## Hf2Sn3S6Se4 (P3m1)
r2SCAN+rVV10 results
calculated direct band gap: 1.577 eV

## ZnB2GeN4 (I-42m)
PBEsol results
calculated direct band gap: 3.232 eV

## La2Te2HF (P-6m2)
DD-r2SCANH results
calculated direct band gap: 2.716 eV

## CdAlBSnO6 (R3)
LDA results
calculated direct band gap: 2.010 eV

## WMoSSe3 (Pm), -1.6% uniaxial strain along [010]
LDA results
calculated direct band gap: 1.294 eV

## Hf5S4Se6 (C2/m)
HSE06+D3(BJ) results
calculated direct band gap: 1.472 eV

## In2Al4As5Bi (P3m1), -0.75% biaxial strain in the (0001) plane
r2SCANh results
calculated direct band gap: 0.725 eV

## BaSr2Mg3O6 (C2)
PBEsol results
calculated direct band gap: 3.249 eV

## Ca2HfO4 (I4/mmm), under 15 GPa
revPBE0 results
calculated direct band gap: 6.253 eV

## Rb2CdGeTe4 (I-42m), cell parameters taken from Cs2CdGeTe4
HSE06 results
calculated direct band gap: 1.879 eV
hole effective mass mh* harmonically averaged over directions: 0.803 m_0

## CaOF (C2/m)
B3LYP results
calculated direct band gap: 6.589 eV

## Se (P-1), under 1 GPa
HSE12 results
calculated direct band gap: 2.020 eV
median ħω of optical transitions: 4.175 eV
measured: Se (P3221) at ambient pressure: smallest direct gap 1.95 eV (at an unstated temperature)

## PbGe2SSe2 (Imm2)
r2SCAN+rVV10 results
calculated direct band gap: 0.470 eV

## CdSe (I-43m)
GW (G0W0@HSE06) results
calculated direct band gap: 2.411 eV
median ħω of optical transitions: 6.272 eV
measured: CdSe (P63mc): band gap 1.74 eV (300 K)

## BaSnF6 (Fm-3m), +1.6% biaxial strain in the (111) plane, other dimensions held
B3LYP results
calculated direct band gap: 8.137 eV

## C22H14N2 (P2_1/c), under 1.5 GPa
HSE06+D3(BJ) results
calculated direct band gap: 2.765 eV